Computed values

Task: estimate the r²SCAN+D3 result for BaV2O6·H2O (P212121, #19).
Answer: cell volume per atom 13.2 A^3/atom

Task: estimate the revTPSS result for brannerite-type magnesium metavanadate (C2/m, #12).
Answer: cell volume per atom 11.1 A^3/atom
Measurements on it find a volume of 11.28 Å³/atom (diffraction).

Task: estimate the HSEsol result for yuanjiangite (AuSn).
Answer: cell volume per atom 22.4 A^3/atom
In experiments on AuSn (P63/mmc), the volume is 22.35 Å³/atom (diffraction).

Q: What does rev-vdW-DF2 give for monoclinic sodium nickel dioxide?
A: The cell volume per atom is 10.0 A^3/atom.
Experiment gives NaNiO2 (C2/m) a volume of 9.98 Å³/atom (diffraction).

Q: What does DFT-HSE06 give for B1 sodium hydride?
A: The cell volume per atom is 13.9 A^3/atom.
Experimentally, it has a volume of 14.53 Å³/atom (diffraction).

Q: What does B3LYP give for Al (Fm-3m)?
A: The cell volume per atom is 16.8 A^3/atom.
As measured, Al (Fm-3m) has a volume of 16.60 Å³/atom (diffraction).

Q: What does DFT-HSE06 give for Li3NiCoMnO6 (C2, #5)?
A: The cell volume per atom is 8.3 A^3/atom.

Q: What does revPBE give for RhGa3 (P42/mnm, #136)?
A: The cell volume per atom is 18.2 A^3/atom.
In experiments on RhGa3 (Cmc21), the volume is 15.56 Å³/atom (diffraction).

Q: What does vdW-DF-cx give for SrFe2As2 (I4/mmm)?
A: The cell volume per atom is 17.9 A^3/atom.
Experimentally, it has a volume of 19.04 Å³/atom (diffraction).

Task: estimate the revTPSS result for Tl2TeBr6 (P4/mnc).
Answer: cell volume per atom 33.9 A^3/atom
When it is measured, the volume is 33.10 Å³/atom (diffraction).

Q: What does HSEsol give for LiF (lithium fluoride) (Fm-3m, #225)?
A: The cell volume per atom is 7.8 A^3/atom.
As measured, LiF (Fm-3m) has a volume of 8.17 Å³/atom (diffraction).

Q: What does r²SCAN+D4 give for spinel CuRh2S4 (Fd-3m, #227)?
A: The cell volume per atom is 16.6 A^3/atom.
Experimentally, it has a volume of 16.76 Å³/atom (diffraction).

Task: estimate the DFT-r2SCAN result for RbSn2Br5 (I4/mcm).
Answer: cell volume per atom 33.9 A^3/atom

Task: estimate the PBE+D3 result for KEuPSe4 (P21/m, #11).
Answer: cell volume per atom 27.9 A^3/atom
Measurements on it find a volume of 29.30 Å³/atom (173 K, diffraction).

Q: What does revPBE+D3 give for CeSi (Pnma)?
A: The cell volume per atom is 22.0 A^3/atom.
In experiments on it, the volume is 24.42 Å³/atom (diffraction).

Q: What does DFT-PBE give for fayalite (iron(II) orthosilicate)?
A: The cell volume per atom is 11.0 A^3/atom.
Experimentally, it has a volume of 10.96 Å³/atom (296 K, diffraction).

Task: estimate the r²SCAN+D3 result for NaSc(SeO3)2 (Pnma, #62).
Answer: cell volume per atom 14.0 A^3/atom
Experimentally, it has a volume of 14.24 Å³/atom (298 K, diffraction).

Q: What does SCAN give for calcite-type zinc(II) carbonate?
A: The cell volume per atom is 9.3 A^3/atom.
Experiment gives it a volume of 9.39 Å³/atom (diffraction).

Q: What does r²SCANh give for BeAl6O10 (P21/c)?
A: The cell volume per atom is 8.6 A^3/atom.

Q: What does r²SCAN+D4 give for wurtzite-stannite copper cadmium germanium sulfide (Pmn21, #31)?
A: The cell volume per atom is 19.5 A^3/atom.
Experiment gives it a volume of 19.85 Å³/atom (diffraction).

Task: estimate the DFT-PBE result for L10 platinum manganese.
Answer: cell volume per atom 14.6 A^3/atom
Experiment gives MnPt (P4/mmm) a volume of 14.66 Å³/atom (diffraction).

Task: estimate the vdW-DF2 result for ScAu2 (I4/mmm, #139).
Answer: cell volume per atom 20.5 A^3/atom

Q: What does r²SCANh give for CdSc2S4 (Fd-3m)?
A: The cell volume per atom is 22.3 A^3/atom.

Q: What does rVV10 give for C15 LuRh2 (Fd-3m, #227)?
A: The cell volume per atom is 17.8 A^3/atom.
Experiment gives it a volume of 16.58 Å³/atom (diffraction).

Q: What does PBE+D3 give for TmPt2 (Fd-3m, #227)?
A: The cell volume per atom is 18.0 A^3/atom.
Experiment gives TmPt2 (Fd-3m) a volume of 17.97 Å³/atom (diffraction).

Q: What does BLYP give for Ba2V2Te2O11 (P21/m)?
A: The cell volume per atom is 18.0 A^3/atom.
Experimentally, it has a volume of 16.18 Å³/atom (293 K, diffraction).

Q: What does DFT-PBE give for MoBr3 (molybdenum(III) bromide) (Pmmn, #59)?
A: The cell volume per atom is 37.3 A^3/atom.
As measured, it has a volume of 28.53 Å³/atom (diffraction).

Q: What does DFT-PBEsol give for α-anhydrous sodium tetraborate (P-1, #2)?
A: The cell volume per atom is 11.4 A^3/atom.
As measured, it has a volume of 10.13 Å³/atom (diffraction).

Task: estimate the HSE06+D3 result for TlCuSe2 (I-42d).
Answer: cell volume per atom 24.5 A^3/atom
As measured, TlCuSe2 (I-42d) has a volume of 24.81 Å³/atom (diffraction).

Task: estimate the rVV10 result for elpasolite cesium sodium iron chloride.
Answer: cell volume per atom 27.4 A^3/atom
Experimentally, it has a volume of 27.64 Å³/atom (300 K, diffraction).

Task: estimate the vdW-DF-cx result for zinc-blende BP (F-43m).
Answer: cell volume per atom 11.7 A^3/atom
Measurements on it find a volume of 11.77 Å³/atom (diffraction).

Task: estimate the optB86b-vdW result for EuVO4 (europium(III) vanadate) (I41/amd, #141).
Answer: cell volume per atom 14.1 A^3/atom